First-principles data

Task: estimate the PBE result for Au4In7Bi in Amm2 (+2.4% biaxial strain in the (100) plane).
Answer: lattice constant a 4.624 Å, lattice constant b 9.811 Å, lattice constant c 13.74 Å, density 9.596 g/cm³, mean distance to the nearest neighbour 2.896 Å and shortest distance from In to its first shell of neighbours 2.864 Å

Q: What does r2SCAN give for ordered Si₀.₅Ge₀.₅ in I-4m2, tetragonal?
A: The volume is 17 Å³/atom.

Task: estimate the PBEsol result for ordered Sc₀.₇₅Al₀.₂₅N in Cmmm, orthorhombic (+1.6% isotropic strain within the (001) plane).
Answer: lattice constant a 6.273 Å, lattice constant b 8.944 Å, lattice constant c 3.077 Å, density 4.191 g/cm³, mean distance to the nearest neighbour 2.179 Å and shortest distance from Sc to its first shell of neighbours 2.197 Å

Task: estimate the MEAM (force field) result for Pt₃Al₇ in Im-3m, cubic (-2% isotropic strain within the (110) plane) (remark: doubtful: the cells may differ in a second way, such as a distortion that only some of them made, so their differences needn't come from the stated change).
Answer: volume 18 Å³/atom

Task: estimate the PET-MAD-S 1.6 (machine-learned potential) result for Pb₃Si₃N₈ in R-3m, rhombohedral.
Answer: energy of formation 0.3 eV/atom

Task: estimate the PBE result for Li₂WO₃ in C2/c, monoclinic (constrained to the Li₂CrO₃ lattice).
Answer: density of states within about 0.4 eV of the Fermi level 0.242 states/eV per atom

As measured, unstrained In2O3 (R-3c) has a volume of 12.61 Å³/atom (diffraction).
Task: estimate the PET-MAD-S 1.6 (machine-learned potential) result for Rh2O3(II)-type In₂O₃ (-1% isotropic strain within the (100) plane).
Answer: volume 12 Å³/atom

Task: estimate the PBE result for PdNi in Pmmn, orthorhombic.
Answer: density of states within about 0.2 eV of the Fermi level 1.536 states/eV per atom, mean Fermi velocity 2.351 10⁵ m/s, spin polarisation near the Fermi level -79.96 % and largest spin moment on one atom 0.842 μB

Task: estimate the r2SCAN result for Cs2Ag2SiGeO6 in C2.
Answer: volume 18 Å³/atom

Q: What does PBEsol give for LaYPt4Ga4 in P4mm (at 8 GPa)?
A: The volume is 18 Å³/atom.

Q: What does optB88-vdW give for In₂CO in P3m1, trigonal?
A: The energy of formation is -0.2 eV/atom.

Q: What does PET-OMat-S (machine-learned potential) give for HfZr₂O₆ in C2, monoclinic (remark: without LO-TO splitting)?
A: The top optical phonon is 929 cm-1.

Task: estimate the r2SCAN result for NiCo₅Pd₂ in P3m1, trigonal (-3% isotropic strain within the (0001) plane).
Answer: net moment 1.3 μB/atom

Q: What does LDA give for rock-salt TiC in Fm-3m, cubic (under 7.5 GPa)?
A: The density of states within about 0.2 eV of the Fermi level is 0.148 states/eV per atom, the Drude plasma energy (mean over directions) is 3.566 eV and the resistivity times mean free path, ρλ (mean over directions) is 23.65 10⁻¹⁶ Ω m².

Q: What does r2SCAN give for Na2TaNbO6 in C2?
A: The volume is 13 Å³/atom.

Q: What does PBE give for TaTiN₂ in P-6m2, hexagonal?
A: The energy of formation is -1.3 eV/atom.

Experiment gives unstrained GaN (F-43m) a highest zone-centre phonon of 552 cm⁻¹.
Task: estimate the GFN1-xTB (tight binding) result for zinc-blende GaN (+1.2% isotropic strain within the (110) plane) (remark: without LO-TO splitting).
Answer: top optical phonon 405 cm-1

Task: estimate the PBE result for VZr₂CN₂ in Immm, orthorhombic.
Answer: density of states within about 0.2 eV of the Fermi level 0.499 states/eV per atom, spin polarisation near the Fermi level 2.74 % and largest spin moment on one atom 0.121 μB

Task: estimate the PBE+D3(BJ) result for ZrCl₄ in P2/c, monoclinic (constrained to the SnCl₄ lattice).
Answer: lowest optical phonon at the zone centre (negative if imaginary) 43.60 cm⁻¹, mean electronic relative permittivity 3.415 and long-wavelength refractive index (mean over directions) 1.848

Task: estimate the WC result for a 2D form of GeIn₂Te₄ (both in-plane lattice constants changed by -1.5%).
Answer: density of states within about 0.2 eV of the Fermi level 0.225 states/eV per atom

In experiments on PbS0.5Se0.5 (alloy, Fm-3m), the band gap is 0.33 eV (300 K).
Q: What does LDA (VWN) give for Pb2SSe in R-3m?
A: The computed band gap is 0.3 eV.

Q: What does PET-OMat-S (machine-learned potential) give for TiAg₂ in I4/mmm, tetragonal (under 9 GPa)?
A: The volume is 16 Å³/atom.

Q: What does r2SCAN give for HfRuSe4 in P4/mmm?
A: The density of states within about 0.2 eV of the Fermi level is 0.319 states/eV per atom.

Q: What does LDA (VWN) give for hcp Ag in P63/mmc (-3% biaxial strain in the (0001) plane, other dimensions held) (remark: doubtful)?
A: The density of states within about 0.2 eV of the Fermi level is 0.282 states/eV per atom.

Q: What does LDA give for ordered W₀.₂₅Mo₀.₇₅S₂ in Pm, monoclinic?
A: The density of states within about 0.4 eV of the Fermi level is 0.325 states/eV per atom.

As measured, unstrained C (diamond, Fd-3m) has a hole mass of 1.1 m_e (300 K).
Task: estimate the r2SCAN result for cubic diamond (C) (-2% isotropic strain within the (001) plane).
Answer: hole mass (harmonic mean over directions) 0.308 m_e

Q: What does r2SCAN give for HfSnO4 in P21/c?
A: The shortest distance from Sn to another atom is 2.055 Å.

Task: estimate the PBE result for a sheet of InTe (-1% biaxial strain in its plane) (remark: without LO-TO splitting).
Answer: top optical phonon 198 cm-1

Task: estimate the r2SCAN result for BaFe₂PAs in I4mm, tetragonal (uniaxial strain ε = +2.4% along [110]).
Answer: volume 19 Å³/atom

Task: estimate the LDA result for Ru₅Rh in Pmm2, orthorhombic (uniaxial strain ε = +1.5% along [100]).
Answer: density of states within about 0.4 eV of the Fermi level 0.922 states/eV per atom

Q: What does PBEsol give for Al5Co2MnPtNi in Pm?
A: The energy of formation is -0.6 eV/atom.

Task: estimate the r2SCAN result for BaSrTi₂O₆ in Fm-3m, cubic (+2.4% isotropic strain within the (001) plane).
Answer: volume 13 Å³/atom